First-principles data

compound	symmetry	system	functional	remark	maximum zone-center phonon frequency (no LO-TO splitting) [cm⁻¹]	experiment
InScN2	No. 99	-	DFT-r2SCAN	without LO-TO splitting	641	-
Ga3AlN2As2	No. 156	-	MACE-MPA-0 (machine-learned potential)	without LO-TO splitting	534	-
MgSrS2O8	No. 148	-1.5% (0001) biaxial strain	DFT-HSE06	without LO-TO splitting	1207	-
Mg2CdSe2Te	No. 36	-	DFT-PBEsol	without LO-TO splitting	285	-
HgPd3	No. 139	using the Pd3In cell parameters	PET-OMAD-S (machine-learned potential)	without LO-TO splitting	200	-
ZnAg2SiSSe3	No. 8	-0.8% (100) biaxial strain	PET-OMAD-S (machine-learned potential)	without LO-TO splitting	463	-
D022 Ni3V	No. 139	-	DFT-HSE06	without LO-TO splitting	286	-
Zr3S5Se	No. 8	-	r²SCAN+D3(BJ)	without LO-TO splitting	333	-
TaWMo2C4	P2/m	-	DFT-PBEsol	without LO-TO splitting	708	-
Be2STe	I-42d	-	GAM	without LO-TO splitting	567	-
Ti2SnPtS8	P3m1	-	r²SCAN+rVV10	without LO-TO splitting	387	-
gamma-trigermanium tetranitride	-	+2% [001] uniaxial strain, lateral dimensions fixed	DFT-PBEsol	without LO-TO splitting	800	unstrained Ge3N4 (Fd-3m): highest zone-centre phonon 856 cm⁻¹ (powder, Raman spectroscopy)
In2TeSe	No. 160	-	rev-vdW-DF2	without LO-TO splitting	202	-
Bi2Ca2Ba	No. 164	-	DFT-r2SCAN	without LO-TO splitting	173	-
SnAuSb	No. 156	-	DFT-r2SCAN	without LO-TO splitting	127	-
SnCdSiO5	No. 15	-1.6% [001] uniaxial strain	DFT-PBEsol	without LO-TO splitting	930	-